Calculated properties

Formula; Space group; measured; Theory; Remark; Formation enthalpy [eV/atom]
Al2InP2As; Cm, No. 8; -; r2SCAN+D3(BJ); doubtful: it includes the strain energy of another functional's geometry; -0.58
SnPbSeTe; R-3m, No. 166; -; PBEsol; -; -0.41
PtAsS; Pmn21; -; r2SCAN; -; -0.44
Pt2Al3; I4/mmm; Pt2Al3 (P-3m1): formation enthalpy = -475 kJ/mol (quoted from the de Boer and Pretorius compilations); PET-OMat-S (machine-learned potential); -; -0.82
HfCaF6; Fm-3m, No. 225; -; PBEsol; doubtful: two programs disagree under PBEsol; -3.92
Pd2SrSiP; I4mm, No. 107; -; RPA@r2SCAN; -; -0.81
AlCaSi; P4/nmm, No. 129; -; PET-OMat-S (machine-learned potential); -; -0.32
CuIrNi2Al4; Pmm2; -; AM05; -; -0.63
Ga3RuSc3Ge2; P-62m, No. 189; -; PBEsol; -; -0.75
SnAgSc2; Fm-3m, No. 225; -; vdW-DF-cx; -; -0.54
In3GaAs2Sb2; Cm; -; r2SCAN; -; -0.30
SnInTi4C2; P-6m2, No. 187; -; PBEsol; -; -0.80